| Formula | Symmetry | measured | Theory | Bulk modulus B$_{0}$ [GPa] |
|---|---|---|---|---|
| CaLaGa3S7 | Cmm2 | - | r2SCAN+rVV10 | 55 |
| tetragonal SrSm$_{2}$Al$_{2}$O$_{7}$ | I4/mmm, tetragonal | bulk modulus = 159.8 GPa (polycrystal, sound velocity) | DFT (r2SCAN) | 189 |
| tetragonal Ca$_{4}$MgSn$_{3}$ | I4/mcm, tetragonal | - | r2SCAN+rVV10 | 41 |
| RbLiTiF6 | P312 | - | DFT (r2SCAN) | 29 |
| Cu4ZrTe4 | P-43m | - | DFT (r2SCAN) | 60 |
| cubic Ti$_{4}$Rh$_{7}$Si$_{6}$ | Im$\bar{3}$m, cubic | - | DFT (r2SCAN) | 208 |
| tetragonal BaPdGa$_{6}$ | P4/mmm, tetragonal | - | DFT (r2SCAN) | 68 |
| tetragonal CePt$_{2}$B$_{2}$C | I4/mmm, tetragonal | - | r2SCAN+rVV10 | 203 |